We ran HSE06+D3 on BiAuO3 (No. 62) and found that its calculated band gap is 2.02 eV. Measurements on NaBiS2 (alloy, Fm-3m) find a band gap of 1.4 eV (nanostructure, optical absorption). We ran HSE06 with spin-orbit coupling on NaBiS2 (No. 15) and found that its calculated band gap is 0.36 eV. When Mn6Sc2O9 (P-31m) is calculated with HSE06, the calculated band gap is 3.74 eV. In the lab, In0.5Ga0.5N (alloy, wurtzite, P63mc) shows a band gap of 1.75 eV (film, 295 K, optical absorption). We ran HSE06 on ordered In0.5Ga0.5N (No. 122) and found that its calculated band gap is 1.50 eV. When Ra3(AsO4)2 (No. 164) is calculated with HSE06, the calculated band gap is 5.75 eV. We ran HSE06 on La3FeO6 (No. 36) and found that its calculated band gap is 4.32 eV. When Ag15Al16SbTe8S24 (P1) (no spin) is calculated with r2SCANh, the calculated band gap is 1.81 eV. We ran HSE06 on Rb3Bi2(PO4)3 (Ia-3d) and found that its calculated band gap is 3.78 eV. We ran HSE06 on RaY2Se4 (Pnma) and found that its calculated band gap is 2.30 eV. We ran HSEsol on Al2HfO5 (No. 63) and found that its calculated band gap is 6.82 eV. When CsMgScS3 (No. 63) is calculated with r2SCAN+rVV10, the calculated band gap is 2.50 eV. We ran r2SCAN+rVV10 on OsIr2 (No. 164) and found that its calculated band gap is 0.00 eV. We ran HSE06 on Li3Zn2SbO6 (No. 12) and found that its calculated band gap is 4.55 eV. In experiments on ZrSiO4 (body-centred tetragonal, I41/amd), the band gap is 6.5 eV (approximate experimental value). When scheelite-type ZrSiO4 is calculated with HSEsol, the calculated band gap is 6.07 eV. We ran HSE06 on Gd6WO12 (No. 148) and found that its calculated band gap is 4.39 eV. We ran HSE06 on Sc2WN4 (No. 227) and found that its calculated band gap is 1.96 eV. When Al2Si2Te7 (No. 5) is calculated with DD-RSH-CAM with spin-orbit coupling, the calculated band gap is 1.74 eV. We ran r2SCAN+rVV10 on Rb3Ba2La3Pt4Zn4C12 (P-3m1) and found that its calculated band gap is 0.00 eV. Experiment gives AlF3 (R-3c) a band gap of 11.0 eV (approximate value). When AlF3 (P6/mmm) is calculated with HSE06, the calculated band gap is 10.13 eV. When Ba2SrTeO6 (No. 87) is calculated with r2SCAN+rVV10, the calculated band gap is 4.34 eV. When La23ThOTe46 (P1) is calculated with r2SCAN, the calculated band gap is 0.00 eV. When BiScO4 (P4/m) is calculated with HSE06, the calculated band gap is 2.37 eV. We ran DD-RSH-CAM with spin-orbit coupling on TlIn2F7 (C2/m) and found that its calculated band gap is 6.78 eV. When TiRuO3 (No. 148) is calculated with QSGW, the calculated band gap is 1.75 eV. When Nb3V9Au6C8 (No. 157) is calculated with r2SCAN, the calculated band gap is 0.00 eV. We ran r2SCANh on Ag2Te4O11 (No. 2) and found that its calculated band gap is 2.79 eV. When KAgGeF6 (No. 149) is calculated with QSGW, the calculated band gap is 9.36 eV. We ran HSEsol on BaCd18Zn17Se36 (No. 121) and found that its calculated band gap is 1.78 eV. We ran r2SCAN+U on Cu2Mn2Mo3O12 (No. 19) and found that its calculated band gap is 1.17 eV. We ran r2SCAN on LaC6N9 (Cmcm) and found that its calculated band gap is 4.11 eV. When MgMn2O4 (No. 141) is calculated with HSE06, the calculated band gap is 3.23 eV. When Zn2SiS4 (No. 5) is calculated with HSE06, the calculated band gap is 3.40 eV.